First-principles data

formula	space group	system	method	remark	highest zone-center phonon [cm-1]	experiment
seifertite (SiO2)	Pbcn, #60	-	DFT (PBE)	without LO-TO splitting	883	SiO2 (rutile (stishovite), P42/mnm): highest zone-centre phonon 967 cm⁻¹ (Raman scattering)
Bi3Sb	R3m	+1.5% biaxial strain in the (0001) plane	PET-OMAD-S (machine-learned potential)	without LO-TO splitting	122	-
hexagonal close-packed Pt	-	-	GFN1-xTB (tight binding)	doubtful: it relaxed to a cell whose proportions differ from the given one's by over 8%; without LO-TO splitting	112	-
orthorhombic ordered Zr0.25Ti0.75O2	Cmmm, #65	+3% shear, axes [100] and [010]	SevenNet-l3i5 (machine-learned potential)	without LO-TO splitting	755	-
orthorhombic Ga2Sc3Y2N7	Imm2, #44	-	PET-MAD-S 1.6+D3(BJ) (machine-learned potential)	without LO-TO splitting	689	-
monoclinic MoNb2ZrN4	P2/m, #10	-	PET-OMat-S (machine-learned potential)	without LO-TO splitting	533	-
hexagonal ZrN	P63/mmc, #194	+1% strain applied along the [0001] axis	rev-vdW-DF2	without LO-TO splitting	616	-
In2GaP2Sb	P3m1	-	DFT (LDA)	without LO-TO splitting	352	-